DFT results

[PET-OMat-S (machine-learned potential)] Pd [Fd-3m]: volume = 16.2 Å3/atom; vs experiment: Pd (Fm-3m): volume 14.71 Å³/atom (diffraction)
[r2SCAN] ordered Sn₀.₁Si₀.₄Ge₀.₅ [Imm2, #44] (remark: doubtful): electron band mass = 0.26 m0
[PBE+U] Li₂BiNbO₆ [R3, #146], using the Li₂TaNbO₆ cell parameters: theoretical band gap = 1.59 eV
[PBE+U] Mn₇CuPt₂O₁₂ [C2, #5]: largest single-site spin moment (m_max) = 4.600 μ_B
[HSE06+D3(BJ)] GaBP₂ [P4̄m2, #115], using the AlBP₂ cell parameters: theoretical band gap = 1.12 eV
[PBEsol] HfSiSe₄ [P4̄m2, #115]: density of states N(E) averaged over approximately EF ± 0.2 eV = 0.166 states/eV per atom
[PBE+D3(BJ)] NiBrI [R3m, #160], biaxial ε∥ = -1.5%, (0001) plane: a-axis length = 3.727 angstrom, c lattice constant = 18.46 angstrom, mass per unit volume = 5.957 g cm⁻³, average nearest-neighbor distance = 2.594 angstrom, minimum first-shell distance around I = 2.654 angstrom, maximum distance from I to its first-shell neighbors = 2.654 angstrom
[PBE] CoSe [P6₃/mmc, #194], using the CrSe cell parameters: density of states N(E) averaged over approximately EF ± 0.2 eV = 0.969 states/eV per atom, average electron speed at the Fermi level = 2.633 10⁵ m/s, spin polarization near the Fermi level = -17.20 %, largest single-site spin moment (m_max) = 1.527 μ_B
[PBE] PrNi₆Sn₄Si₂ [P6/mmm, #191]: a-axis length = 5.299 angstrom, c lattice constant = 8.533 angstrom
[PBE] VNbO4 [Pmma]: volume = 17.9 Å3/atom
[PBEsol] ordered Hf₀.₅Zr₀.₅NbSi₂ [Pmmm, #47], at 3 GPa: a-axis length = 3.677 angstrom, b = 4.602 angstrom, c lattice constant = 7.558 angstrom, mass per unit volume = 7.374 g cm⁻³, average nearest-neighbor distance = 2.615 angstrom, minimum first-shell distance around Si = 2.592 angstrom
[PBEsol] InGa5N4As2 [Cm], +3% uniaxial strain along [010], other dimensions held: E_strained − E_unstrained = 8.252 meV atom⁻¹, uniaxial tensile stress (negative in compression) = 5.834 GPa